Computed values

compound & symmetry & case & functional & remark & volume [Å³ per atom] & experimental value \\
\hline
C$_{18}$H$_{10}$Cl$_{2}$ & P$\bar{1}$ & at 2 GPa & rVV10 & - & 9.3 & C18H10Cl2 (P-1) at ambient pressure: volume 10.80 Å³/atom (293 K, diffraction) \\
C1 Lu5 Se4 & I4/m & - & SevenNet-0 (machine-learned potential) & - & 21.3 & - \\
NbSn2Se2S4 & C2/m & +0.75% biaxial strain in the (001) plane & r²SCAN+D3(BJ)-ATM & - & 23.9 & - \\
Sc2 Se3 & Fddd & under biaxial strain of -2% in the (001) plane & PET-OMAD-S (machine-learned potential) & - & 22.5 & - \\
C$_{4}$H$_{12}$Al$_{2}$B$_{12}$Cl$_{12}$ & P2$_{1}$/c & at 3 GPa & HSE06+D3 & - & 13.0 & C4H12Al2B12Cl12 (P21/c) at ambient pressure: volume 15.47 Å³/atom (100 K, diffraction) \\
Mg1 Se4 Y2 & Ama2 & - & DFT-PBEsol & doubtful & 31.8 & - \\
Al2 As2 Ga3 N3 & Cm & - & DFT-PBEsol & - & 14.8 & - \\
As4 La3 P2 Y3 & C2 & uniaxial strain ε = +3% along [010] & SevenNet-0 (machine-learned potential) & - & 26.8 & - \\